First-principles data

PET-OMat-S (machine-learned potential) predicts that orthorhombic Ga4ZnAu (space group Pmn21, No. 31) has a lowest optical phonon at the zone centre (negative if imaginary) of -25.71 cm⁻¹.
PW91 predicts that orthorhombic NiCoTiY (space group Pmc21, No. 26) (keeping the YScCoNi lattice) has a density of states within about 0.2 eV of the Fermi level of 1.089 states/eV per atom.
DFT (PBEsol) predicts that half-Heusler NiHfSi (under 4 GPa) (remark: without LO-TO splitting) has a highest zone-center phonon of 322 cm-1.
DFT (PBE) predicts that orthorhombic GaCo2Tm6 (space group Immm, No. 71) has a formation energy of -0.32 eV/atom.
DFT (PBE) gives ScAlN2 (space group R-3m) (+2% biaxial strain in the (0001) plane, other dimensions held) an electron effective mass of 0.37 m_e.
SevenNet-0+D3(BJ) (machine-learned potential) gives rhombohedral Sb2Se3 (space group R-3m) a bulk modulus of 44 GPa. Experiment gives Sb2Se3 (Pnma) a bulk modulus of 30 GPa (powder, pressure-volume equation of state).
DFT (PBE) gives tetragonal Ga4NP3 (space group P-4m2, No. 115) (strained +4.5% in shear between [100] and [001]) a calculated smallest direct gap of 0.453 eV.
DFT (PBEsol) gives rhombohedral CrCuS2 (space group R3m, No. 160) ((0001)-plane biaxial strain: +3%, cell clamped out of plane) (remark: without LO-TO splitting) a highest zone-center phonon of 376 cm-1.
DFT (PBEsol) gives tetragonal HgCuPb2O4 (space group P4/mmm, No. 123) a volume of 16.3 Å³/atom.
DFT (PBE) predicts that a sheet of RhO2 (+2% biaxial strain in its plane) has a lowest optical phonon at the zone centre (negative if imaginary) of 425.1 cm⁻¹.
DFT (PBEsol) gives trigonal ordered Ga0.5Al0.5As (space group P3m1, No. 156) (P3m1 atomic arrangement with 17% mixed pairs) a density of 4.452 g/cm³, a mean distance to the nearest neighbour of 2.460 Å, a lattice constant a of 4.010 Å and a lattice constant c of 19.81 Å.
PET-OMat-S (machine-learned potential) predicts that orthorhombic ordered Ca0.5Sr0.5TiO3 (space group Pmm2, No. 25) ((001)-plane biaxial strain: -1.5%, cell clamped out of plane) has an energy relative to the unstrained cell of 6.617 meV/atom and a mean in-plane stress, positive in tension of -5.966 GPa.
MACE-MPA-0 (machine-learned potential) gives orthorhombic Ti2ScKO6 (space group Amm2, No. 38) (remark: without LO-TO splitting) a highest zone-center phonon of 790 cm-1.
DFT (PBEsol) gives tetragonal MgCs3Cl5 (space group I4/mcm, No. 140) an electron effective mass of 0.39 m_e.
DFT (r2SCAN) gives Na2HPO4 (space group P21) (+0.5% uniaxial strain along [010]) a volume of 11.2 Å³/atom.
DFT (PBEsol) predicts that eldfellite (FeNaS2O8) has a largest spin moment on one atom of 4.028 μB.